{"compound": "cubic potassium bismuthide", "space_group": "No. 225", "method": "r2SCAN+rVV10", "formation energy [eV per atom]": -0.5, "expt.": "K3Bi (P63/mmc): formation enthalpy = -226.4 kJ/mol"}
{"compound": "Be2MgGd2Si2O10", "space_group": "No. 14", "method": "r²SCAN", "density [g/cm³]": 5.34, "energy above competing phases [meV/atom]": -23, "cohesive energy [eV/atom]": 6.56}
{"compound": "MgB2C2", "space_group": "No. 58", "method": "HSE", "calculated band gap [eV]": 2.2}
{"compound": "Al2CTe", "space_group": "No. 33", "method": "HSEsol", "volume [Å³ per atom]": 18}
{"compound": "Ti3NbO7N", "space_group": "Cm", "method": "r²SCAN", "formation energy [eV per atom]": -3.0}
{"compound": "IrMgSrBaO6", "space_group": "No. 216", "system": "(1 1 0)-oriented surface", "method": "r²SCAN", "work function [eV]": 4.9}
{"compound": "C14 Laves phase Tc2Sc", "method": "isotropic Eliashberg theory in r2SCAN", "superconducting temperature by isotropic Eliashberg theory [K]": 18.4, "expt.": "superconducting temperature = 10.9 K"}
{"compound": "Ni2Pt3", "space_group": "C2/m", "system": "element: Ni", "method": "r²SCAN", "mean screening shift of Ni 2p3/2 [eV]": -0.99}
{"compound": "GaRhV6", "space_group": "No. 200", "method": "r²SCAN", "volume [Å³ per atom]": 13}
{"compound": "Na3CaSi8", "space_group": "P-3m1", "method": "r2SCAN, for the best-conducting or the mean polarisation", "energy of the lowest plasmon for the best-conducting or the mean polarisation [eV]": 1.12}
{"compound": "R-31", "space_group": "No. 4", "method": "rev-vdW-DF2", "volume [Å³ per atom]": 13, "expt.": "volume = 13.39 Å³/atom (30 K, diffraction)"}
{"compound": "ZnCoSe2", "space_group": "P-4m2", "system": "temperature: 300", "method": "Boltzmann equation in the hybrid HSE06", "remark": "without scattering by spins", "mean lattice thermal conductivity at 300 K by the Boltzmann equation in HSE06 [W/(m K)]": 20.68, "lattice thermal conductivity in its worst direction at 300 K by the Boltzmann equation in HSE06 [W/(m K)]": 20.18, "ratio of the best direction's lattice thermal conductivity to the worst's at 300 K by the Boltzmann equation in HSE06": 1.04}
{"compound": "LaSb3Te6", "space_group": "No. 160", "method": "HSE06 with spin-orbit coupling", "share of the conduction edge's spins on one axis in HSE06 [%]": 50, "spin splitting at the conduction edge in HSE06 [meV]": 163, "band gap with spin-orbit coupling in HSE06 [eV]": 0.11, "share of the valence edge's spins on one axis in HSE06 [%]": 50, "spin splitting at the valence edge in HSE06 [meV]": 114, "linear coefficient of the valence edge's spin splitting in HSE06 [eV Å]": 3.04}
{"compound": "ZrNbN", "space_group": "P4/nmm", "method": "r²SCAN", "bulk modulus [GPa]": 218}
{"compound": "CeLaSrN3", "space_group": "No. 156", "system": "(10-11)-oriented surface", "method": "r²SCAN", "surface energy [J/m²]": 1.0}
{"compound": "Ga2CdMg2Sb2Se3", "space_group": "No. 44", "method": "r²SCAN", "shear modulus [GPa]": 22, "Young's modulus [GPa]": 57}
{"compound": "Bi3Zn8Sb13", "space_group": "No. 1", "method": "r2SCAN+rVV10", "formation energy [eV per atom]": 0.0}
{"compound": "Pt2Mg4H", "space_group": "No. 121", "method": "GGA-PBEsol", "volume [Å³ per atom]": 16}
{"compound": "NbTlSe3", "space_group": "No. 14", "method": "r2SCAN+rVV10", "net magnetic moment [μB per atom]": 0.0}
{"compound": "LiCo(PO4)F", "space_group": "P-1", "method": "r2SCAN+U", "volume [Å³ per atom]": 11}
{"compound": "Nb3ZrO6", "space_group": "No. 148", "system": "gap: HSE06, wavelength: 331, period: 91, width: 27, height: 136", "method": "r2SCAN with the gap of HSE06, with independent particles", "film's refractive index n at 331 nm": 3.00, "film's extinction coefficient k at 331 nm": 1.80}
{"compound": "CaRh2Si2", "space_group": "I4/mmm", "system": "spin-orbit: if heavy", "method": "r²SCAN", "phonon-limited resistivity at 300 K along the best direction in r2SCAN, with any correction for spin-orbit coupling [μΩ cm]": 8.04, "ratio of the highest to the lowest resistivity by direction in r2SCAN, with any correction for spin-orbit coupling": 1.63, "phonon-limited resistivity at 77 K by Ziman's formula in r2SCAN, with any correction for spin-orbit coupling [μΩ cm]": 1.10, "rise of the phonon-limited resistivity with temperature at 300 K in r2SCAN, with any correction for spin-orbit coupling [% per K]": 0.402, "Drude lifetime of the electrons at 300 K in r2SCAN, with any correction for spin-orbit coupling [fs]": 21.4, "plasma energy in r2SCAN, with any correction for spin-orbit coupling [eV]": 4.60}
{"compound": "GaIn3S4", "space_group": "No. 11", "method": "DD-r2SCANH with spin-orbit coupling", "excess of the least direct gap over the band gap by DD-r2SCANH [eV]": 0.36}
{"compound": "WHfAl6La4Sr4O24", "space_group": "No. 12", "method": "r²SCAN", "net magnetic moment [μB per atom]": 0.0}